Simulation summary

DFT-LDA run on cubic TiS2 in Fd-3m, no. 227 finished: atomic volume = 17.9 Å^3/atom [lab value: TiS2 (C2/m): volume 39.12 Å³/atom (diffraction)]
r2SCAN+SOC run on cubic AuLi in P213, no. 198 finished: atomic volume = 15.1 Å^3/atom
HSE run on tetragonal CdHgZn2S4 in P-42m, no. 111 finished: atomic volume = 22.7 Å^3/atom
r²SCAN run on CuAl in Pnma finished: atomic volume = 13.8 Å^3/atom [lab value: CuAl (C2/m): volume 14.03 Å³/atom (diffraction)]
HSE run on monoclinic Ag4TiTe3S in Cm, no. 8 finished: atomic volume = 28.0 Å^3/atom
r²SCAN run on Y2PdPtAu2Ag2 in C222 finished: atomic volume = 18.7 Å^3/atom
HISS run on orthorhombic Ta5Ru in Cmmm, no. 65 finished: atomic volume = 17.1 Å^3/atom
rev-vdW-DF2 run on monoclinic Sn2HfSiS2Se6 in Cm, no. 8 finished: atomic volume = 24.9 Å^3/atom
TM run on zinc-blende SiGe in F-43m finished: atomic volume = 21.0 Å^3/atom
SevenNet-0 (machine-learned potential) run on monoclinic CaBi2O4 in C2/m, no. 12 finished: atomic volume = 18.0 Å^3/atom
PET-MAD-S 1.6 (machine-learned potential) run on tetragonal SrRhZn in P4/nmm, no. 129 finished: atomic volume = 22.4 Å^3/atom
r²SCAN run on orthorhombic ScV2N2 in Immm, no. 71 finished: atomic volume = 11.4 Å^3/atom
DFT-LDA run on tetragonal ordered Ge0.25Si0.75 in P-4m2, no. 115, at 1 GPa finished: atomic volume = 20.1 Å^3/atom
SCAN+rVV10 run on tetragonal Pd3Au in I4/mmm, no. 139, -2.25% biaxial strain in the (100) plane finished: atomic volume = 15.1 Å^3/atom
GGA-PBEsol run on BaCu2P4 in I4/mmm finished: atomic volume = 18.5 Å^3/atom
DFT-LDA run on monoclinic GaAl3N2As2 in Cm, no. 8 finished: atomic volume = 15.3 Å^3/atom